Calculated properties

crystal & symmetry & case & method & result & lab value \\
\hline
HgIn₄Sb₄Se & R3m & under uniaxial strain of +1.6% in the [112̄0] direction & r²SCAN & strain averaged over the two transverse directions -0.461 % & - \\
VZr₃ & Cmcm & - & PET-OMat-S (machine-learned potential) & cell volume per atom 21.0 Å³/atom & - \\
Ag₄Au₃Sr₂ & Fmmm & under uniaxial strain of -0.75% in the [001] direction & GGA-PBEsol & cell volume per atom 20.9 Å³/atom & - \\
NiRhTa₅V & P1 & P1 atomic arrangement with 50% mixed pairs & PET-OMat-S (machine-learned potential) & heat of formation -0.18 eV per atom & - \\
Cu₂MnSSe₃Si & Cm & - & mBJ & theoretical bandgap energy 1.06 eV & - \\
Pd₃Pt₂Si₄ & P3m1 & under 5 GPa pressure & PBEsol+SOC & cell volume per atom 15.3 Å³/atom & - \\
GeNi₂Si₃Ti₄ & Amm2 & in the Ti₄Pd₂Si₃Ge lattice & WC & mean density of states in a window of roughly ±0.2 eV centred on EF 0.582 states/eV per atom & - \\
BaO₈P₂Si & C2/m & -0.8% (001) biaxial strain & r²SCAN & cell volume per atom 12.3 Å³/atom & - \\
OSr₂Te & P4/nmm & - & GGA-PBEsol & harmonic mean of the directional hole effective masses 0.604 mₑ; Voigt–Reuss–Hill shear modulus 18.29 GPa; VRH Young's modulus 48.63 GPa; elastic constant C11 72.45 GPa; elastic constant C12 65.34 GPa & - \\
Ge₁₀PbSn₅ & P3m1 & +1% (0001) biaxial strain & r²SCAN & cell volume per atom 28.1 Å³/atom & - \\
Au₂CdGeS₄ & Pmn2₁ & +1.6% (100) biaxial strain & r²SCAN & cell parameter a 7.795 Å; lattice parameter b 7.315 Å; c-axis lattice parameter 6.693 Å; D_calc 6.154 g/cm³; mean nearest-neighbor separation 2.299 Å; shortest Cd–X distance (X in the first shell) 2.544 Å & - \\
CsKNaP & P3̄m1 & - & LDA & average electron effective mass 0.17 mₑ & - \\
AsLi₅O₅ & C2/m & - & GGA-PBEsol & average electron effective mass 0.60 mₑ & - \\
Mn₃Pt₇ & C2/m & under uniaxial strain of -2% in the [010] direction & r²SCAN & cell parameter a 14.33 Å; lattice parameter b 3.850 Å; c-axis lattice parameter 5.552 Å; D_calc 16.98 g/cm³; mean nearest-neighbor separation 2.717 Å; shortest Pt–X distance (X in the first shell) 2.701 Å & - \\
Fe5Si & P-62m & - & PBEsol+SOC & mean density of states in a window of roughly ±0.2 eV centred on EF 1.147 states/eV per atom; maximum site-projected spin moment 0.957 Bohr magnetons; highest atom-resolved orbital moment mL in absolute value 0.028 Bohr magnetons & - \\
GeF4 & C2/c & - & PET-OMAD-S+D3(BJ) (machine-learned potential) & cell volume per atom 15.0 Å³/atom & GeF4 (I-43m): volume 16.50 Å³/atom (diffraction) \\